## LaAg8In4 (I4/mcm)
r2SCAN results
rigidity modulus: 13 GPa
Young's modulus: 36 GPa

## silver cadmium indium sulfide (AgCdInS3) (Cm)
r2SCAN+rVV10 results
density: 4.86 g/cc
energy relative to competing phases: 20 meV atom⁻¹
E_coh: 3.34 eV/atom

## cadmium gold aluminum sulfide (Cd2AuAlS4) (I-42m)
r2SCAN results
net spin moment: 0.00 μ_B/atom

## zirconium aluminum nitride (Zr3Al3N) (Fd-3m), (111) slab
r2SCAN results
γ_surf: 1.70 J m⁻²

## rhombohedral chromium sesquisulfide (R-3)
r2SCAN results
rigidity modulus: 56 GPa
Young's modulus: 134 GPa

## lanthanum gold aluminum germanide (LaAuAl4Ge2) (R-3m)
r2SCAN results
ΔEf: -0.55 eV/atom

## 3R-tungsten disulfide
G0W0@r2SCAN results
G₀W₀ valence-band complexity factor: 1.0
hole mass mh at the G_0W_0 level (min. over directions): 0.64 m₀
G0W0 hole effective mass along the heaviest direction: 0.75 m₀
assured hole complexity factor (G0W0): 1.0
assured G0W0 hole DOS effective mass: 0.67 m₀

## bismuthinite (bismuth(III) sulfide), (101) slab
r2SCAN+rVV10 results
γ_surf: 0.36 J m⁻²

## thallium copper hafnium selenide (TlCuHfSe3) (Cmcm), temperature: 600, bands: hse06, carriers: electrons, doping: 19
AMSET without the carriers' screening of phonons (r2SCAN's bands fitted to HSE06's, with spin-orbit coupling) results
Seebeck coefficient calculated with AMSET at 600 K and an electron concentration of 10¹⁹ cm⁻³: -510 μV K⁻¹
peak n-type thermoelectric power factor S²σ at 600 K from AMSET: 20.2 μW/(cm K²)
(S²σ)_max along the best-performing axis (n-type, T = 600 K, AMSET): 54.8 μW/(cm K²)
thermoelectric power factor (PF) anisotropy ratio, best/worst axis, with electron doping optimised for the best axis (AMSET, T = 600 K): 32.2
zT_max (n-type, 600 K, assumed κ_lat): 0.79

## MgGe4S2 (P-3m1)
HSE06+D3 results
V/N: 21.1 Å3/atom

## hafnium disulfide (P63/mmc)
HSE06+D3 results
computed smallest valence-to-conduction band separation at the same k-point: 1.62 eV
computed E_gap with SO coupling: 0.56 eV
density: 6.34 g/cc
energy relative to competing phases: 238 meV atom⁻¹
measured: HfS2 (P-3m1): band gap 2.06 eV (an indirect gap, at 20 K, by optical transmittance and thermoreflectance, on a single crystal); HfS2 (hexagonal, P-3m1): density 6.03 g/cm³ (theoretical density)

## CsTaB2O6 (Pmn21)
HSE06 results
computed band gap Eg: 4.98 eV